Within DFT-PBE, trigonal iridium cobalt titanium silicide (IrCoTiSi6) (P3m1) (pressure: 4.5 GPa) is found to have a density of states within about 0.2 eV of the Fermi level of 0.386 states/eV per atom. Nb2O5 (Pbam) (+1.5% biaxial strain in the (010) plane, other dimensions held) was studied in HSE06@PBE, where its computed smallest direct gap equals 4.334 eV. Experiment gives unstrained Nb2O5 (orthorhombic, Pbam) a band gap of 3.5 eV. Within PET-OMat-S (machine-learned potential), hexagonal diamond Sn (P63/mmc) is found to have an elastic constant C44 of 18.40 GPa. Within r²SCAN+rVV10, SrSnBr4 (P4/nmm) (at 3 GPa) is found to have a lattice constant a of 5.447 Å, a lattice constant c of 11.33 Å, a density of 5.199 g/cm³, a mean distance to the nearest neighbour of 2.909 Å, a shortest distance from Br to its first shell of neighbours of 2.695 Å and a longest distance from Br to its first shell of neighbours of 3.414 Å. wurtzite copper(I) iodide (under uniaxial strain of +0.8% in the [0001] direction) was studied in DFT (LDA), where its volume equals 26.3 Å³ per atom. Experimentally, unstrained CuI (P63mc) has a volume of 28.51 Å³/atom (diffraction). Within DFT-PBEsol, PdNi3Ge4 (Pm) is found to have a density of states within about 0.2 eV of the Fermi level of 0.344 states/eV per atom. Within HSE06@PBE, 3R-WS2 (R3m) (at 1.5 GPa) is found to have a computed smallest direct gap of 2.502 eV. As measured, WS2 (3R, R3m) at ambient pressure has a smallest direct gap of 2.06 eV (77 K, A exciton transition energy, exciton binding not added). Within DFT-PBE, monoclinic zirconium molybdenum telluride (ZrMo3Te8) (Pm) (under uniaxial strain of +2.4% in the [001] direction) is found to have a density of states within about 0.4 eV of the Fermi level of 0.538 states/eV per atom. trigonal Ta2HfNbCo6Ga2 (P3m1) was studied in MACE-MPA-0 (machine-learned potential), where its volume equals 13.5 Å³ per atom. trigonal CSi2 (P3m1) was studied in BLYP, where its computed band gap equals 0.00 eV. hexagonal tungsten zirconium sulfide (WZrS4) (P-6m2) was studied in DFT (LDA) (remark: without LO-TO splitting), where its highest zone-center phonon equals 418 cm⁻¹. Within DFT (LDA), cubic indium suboxide (Pn-3m) (remark: without LO-TO splitting) is found to have a highest zone-center phonon of 334 cm⁻¹. tetragonal hafnium oxide (pressure: 2 GPa) was studied in DFT-PBE (remark: without LO-TO splitting), where its highest zone-center phonon equals 663 cm⁻¹. Experimentally, HfO2 (P21/c) at ambient pressure has a highest zone-centre phonon of 773 cm⁻¹ (Raman scattering). monoclinic zinc aluminum vanadium oxide (Zn4AlVO8) (P2/m) was studied in RPBE, where its volume equals 10.8 Å³ per atom. BaPbTi2O6 (P4mm) was studied in DFT-PBE (remark: doubtful: it relaxed to a cell whose proportions differ from the given one's by over 8%), where its computed band gap equals 1.79 eV. Within PET-OMat-S (machine-learned potential), a sheet of HfTaSe4 (+1.5% biaxial strain in its plane) is found to have a lowest optical phonon at the zone centre (negative if imaginary) of 64.55 cm⁻¹.